When monoclinic V2TaNbO8 (space group C2/m) is calculated with LDA, the lattice constant a is 9.288 Å, the lattice parameter b is 5.876 Å, the unit cell dimension c is 4.643 Å, the crystallographic density D_x is 6.603 g/cm3, the average nearest-neighbor distance ⟨d_NN⟩ is 1.955 Å and the lattice angle β of the conventional cell is 90.76 °.
When Al3PAs2 (space group P3m1) (on the lattice of Ga3PAs2) is calculated with PET-OMAD-S (machine-learned potential), the elastic modulus C44 is 32.80 GPa, the Poisson's ratio (Voigt–Reuss–Hill average) is 0.288, the polycrystalline longitudinal sound velocity is 6.161 km s⁻¹, the transverse wave speed c_T in a polycrystalline solid is 3.361 km s⁻¹ and the θ_D from the mean sound velocity is 399.5 K.
In the lab, GaP (zincblende, F-43m) shows a static permittivity of 11.1 (300 K). We ran r2SCAN+D3(BJ)-ATM on wurtzite GaP (space group P63mc) and found that its static dielectric constant κ is 11.
In experiments on Li2PdAl (F-43m), the volume is 13.72 Å³/atom (diffraction). We ran r²SCAN on cubic Li2PdAl (space group F-43m) and found that its mean atomic volume is 14 Å³/atom.
We ran GGA-PBEsol on orthorhombic La3FeAl2O9 (space group Cmmm) and found that its density of states N(E) averaged over approximately E_F ± 0.4 eV is 0.213 states/eV per atom and its spin polarisation near the Fermi level is -77.79 %.
When monoclinic ScNbO4 (space group P21/c) is calculated with PET-OMat-S (machine-learned potential), the lowest zone-centre optic mode frequency (negative when imaginary) is -166.6 cm-1.
We ran PET-MAD-S 1.6 (machine-learned potential) on a two-dimensional crystal of Si3H (biaxial strain ε_∥ = -1%) (remark: without LO-TO splitting) and found that its maximum zone-center phonon frequency (no LO-TO splitting) is 2160 cm-1.
When hexagonal PbBi5 (space group P-62m) (P = 6 GPa) is calculated with PBE+D3, the mean atomic volume is 29 Å³/atom.